{"compound": "monoclinic Al₆MoTi", "space_group": "C2/m", "system": "Cd at the Al position (Cd_Al) (next to 8 Al, 3 Mo and 1 Ti), 1 in every 18 substituted", "method": "PET-OMAD-S (machine-learned potential)", "substitution energy [eV]": 0.66}
{"compound": "trigonal GeSi₈C₃", "space_group": "P3m1", "method": "GFN1-xTB (tight binding)", "density of states within about 0.4 eV of the Fermi level [states/eV per atom]": 0.213}
{"compound": "SOD-MgO", "method": "rigid-ion Morse (force field)", "volume [Å³/atom]": 15.0, "expt.": "MgO (Fm-3m): volume = 9.35 Å³/atom (300 K, diffraction)"}
{"compound": "tetragonal Ga₂SbP", "space_group": "P-4m2", "method": "DFT (PBEsol)", "shear modulus (Hill average) [GPa]": 38.77, "Young's modulus (Hill average) [GPa]": 96.90, "energy of mixing from GaP and GaSb in the F-43m structure [meV/atom]": 72.13, "Poisson's ratio (Hill average)": 0.250, "longitudinal speed of sound in a polycrystal [km/s]": 4.801, "transverse speed of sound in a polycrystal [km/s]": 2.773}
{"compound": "ScGaN2", "space_group": "R-3m", "system": "Mg substituting for Ga, 1 in 7", "method": "DFT (PBE)", "substitution energy [eV]": -0.64}
{"compound": "In2AlPSb2", "space_group": "P3m1", "system": "(11-20) surface, 4.4 Å film", "method": "DFT (PBEsol)", "electron affinity [eV]": 3.74}
{"compound": "HfZrSe6", "space_group": "Pm", "system": "sheet, 1 layer", "method": "DFT (LDA)", "remark": "doubtful", "ionization energy [eV]": 5.49}
{"compound": "cubic SnSi₃C₄", "space_group": "P-43m", "method": "LAK", "formation energy [eV/atom]": 0.08}
{"compound": "orthorhombic CoTe₂", "space_group": "Pnnm", "system": "Ni at the Co position (Ni_Co), doped with 25% nickel", "method": "DFT (LDA)", "density of states within about 0.4 eV of the Fermi level [states/eV per atom]": 0.741, "net spin moment of the cell [μB]": 0.000, "largest spin moment on one atom [μB]": 0.000}
{"compound": "tetragonal PbHfBa₂O₆", "space_group": "P4/mmm", "method": "DFT (PBEsol)", "static dielectric constant": 38.6}
{"compound": "tetragonal Ta₂CaO₆", "space_group": "P4₂/mnm", "method": "DFT (PBE)", "volume [Å³/atom]": 12.9, "expt.": "Ta2CaO6 (Pnma): volume = 12.41 Å³/atom (diffraction)"}
{"compound": "(110)-oriented zinc-blende GaN surface", "system": "d_slab = 7.9 Å", "method": "MS2", "electron affinity [eV]": 4.16, "expt.": "GaN (wurtzite, P63mc): electron affinity = 4.2 eV"}
{"compound": "tetragonal CdS", "space_group": "I-4m2", "system": "Cl at the S position (Cl_S), biaxial ε∥ = -0.5% on (001), doping level 1/16", "method": "DFT (PBE)", "substitution energy [eV]": 0.30}
{"compound": "rhombohedral BiTlSe₂", "space_group": "R-3m", "system": "neutral antisite Bi on the Tl sublattice (Bi_Tl), 28-atom supercell", "method": "DFT (PBE)", "largest spin moment on one atom [μB]": 0.000}
{"compound": "orthorhombic TiZrHfN₃", "space_group": "Imm2", "system": "neutral Hf vacancy defect (Vac_Hf), 30-atom supercell", "method": "DFT (PBE)", "density of states within about 0.4 eV of the Fermi level [states/eV per atom]": 0.292}
{"compound": "cubic AlGaAu", "space_group": "F-43m", "method": "PET-OMat-S (machine-learned potential)", "longitudinal speed of sound in a polycrystal [km/s]": 3.464, "transverse speed of sound in a polycrystal [km/s]": 1.274, "elastic Debye temperature [K]": 161.3}
{"compound": "AgBiAsI", "space_group": "P3m1", "system": "(11-20) surface, 6.4 Å film", "method": "DFT (PBE)", "mean distance to the nearest neighbour [Å]": 2.749, "distance between the film's outermost nuclei [Å]": 4.669, "shortest distance between two atoms [Å]": 2.612}
{"compound": "rhombohedral Sb₂Te₃", "method": "r²SCAN+D3(BJ)", "volume [Å³/atom]": 32.7, "expt.": "volume = 31.24 Å³/atom (diffraction)"}
{"compound": "MgCu2-type Al₂Ca", "system": "In at the Al position (In_Al), 1 in every 16 substituted", "method": "DFT (PBEsol)", "substitution energy [eV]": 0.01}
{"compound": "tetragonal NbAlBa₂O₆", "space_group": "P4/mmm", "system": "neutral O vacancy defect (Vac_O) (next to 1 Al and 1 Nb), 30-atom supercell", "method": "AM05", "remark": "doubtful: the moment doesn't fit the electron count, so bands are partly filled on this k-mesh", "net spin moment of the cell [μB]": 0.588, "largest spin moment on one atom [μB]": 0.168}
{"compound": "(010)-oriented orthorhombic FeCo surface", "space_group": "Cmme", "system": "d_slab = 4.0 Å", "method": "DFT (PBE)", "density of states within about 0.2 eV of the Fermi level [states/eV per atom]": 0.940, "spin polarisation near the Fermi level [%]": -60.08, "largest spin moment on one atom [μB]": 2.627}
{"compound": "O3-type CrNaS₂", "space_group": "R-3m", "system": "neutral Na vacancy defect (Vac_Na), 28-site supercell, all Δμ = 0 relative to the elemental phases", "method": "DFT (PBEsol)", "formation energy [eV]": 2.07}
{"compound": "zinc-blende GaSb", "space_group": "F-43m", "method": "revPBE", "volume [Å³/atom]": 31.4}
{"compound": "NiAs-type CrTe", "space_group": "P6₃/mmc", "method": "DFT (r2SCAN)", "density of states within about 0.2 eV of the Fermi level [states/eV per atom]": 0.396, "mean Fermi velocity [10⁵ m/s]": 4.208, "spin polarisation near the Fermi level [%]": 68.00, "largest spin moment on one atom [μB]": 3.875, "expt.": "ordered moment = 2.45 μB (NiAs type, for Cr)"}